rhombohedral YSc5AlN7 [#160] ([1-100] axis strained uniaxially by -2%) was studied in MACE-MPA-0 (machine-learned potential), where its atomic volume equals 11 Å3/atom.
orthorhombic rubidium hydrogen sulfide (RbHS) [#63] (-1% (001) biaxial strain) was studied in r2SCAN+D3(BJ), where its atomic volume equals 25 Å3/atom.
Within PET-OMat-S (machine-learned potential), tetragonal MoRh3Al2 [#123] is found to have an atomic volume of 14 Å3/atom.
Within GGA-PBEsol, monoclinic Rb4K4SeS3 [#6] is found to have an atomic volume of 32 Å3/atom.
cubic Zn2SiS4 [#227] was studied in BEEF-vdW, where its atomic volume equals 18 Å3/atom.
Within r2SCAN+rVV10, cubic Co4Ti3Al [#229] is found to have an atomic volume of 13 Å3/atom.
In experiments on Au (P63/mmc), the volume is 17.77 Å³/atom (diffraction). hcp gold [#194] was studied in vdW-DF3-opt2, where its atomic volume equals 18 Å3/atom.
Within HSE06+D3, monoclinic fluorine (F) [#12] (at a pressure of 4.5 GPa) is found to have an atomic volume of 12 Å3/atom.
Experiment gives AgAlO2 (P63/mmc) a volume of 11.09 Å³/atom (diffraction). delafossite silver aluminum oxide [#166] was studied in B1WC, where its atomic volume equals 11 Å3/atom.
trigonal TiSi2Se6 [#162] was studied in MS1, where its atomic volume equals 21 Å3/atom.
Within r²SCAN, monoclinic In2CuGa3O6 [#12] (-1.5% (001) biaxial strain) is found to have an atomic volume of 12 Å3/atom.
Within PBEsol+D3(BJ), tetragonal Ga2AlNP2 [#119] ([001] axis strained uniaxially by +1.5%) is found to have an atomic volume of 17 Å3/atom.
Within r²SCAN, monoclinic Ca2AgAuO4 [#12] is found to have an atomic volume of 14 Å3/atom.
Measurements on unstrained CeCoGe3 (I4mm) find a volume of 18.34 Å³/atom (diffraction). tetragonal CeCoGe3 [#107] ([100] axis strained uniaxially by +0.5%) was studied in HSE, where its atomic volume equals 17 Å3/atom.
hexagonal AgHfZn4 [#191] was studied in LDA, where its atomic volume equals 15 Å3/atom.
Measurements on IrPb (P63/mmc) find a volume of 19.21 Å³/atom (diffraction). hexagonal IrPb [#194] was studied in r²SCAN, where its atomic volume equals 21 Å3/atom.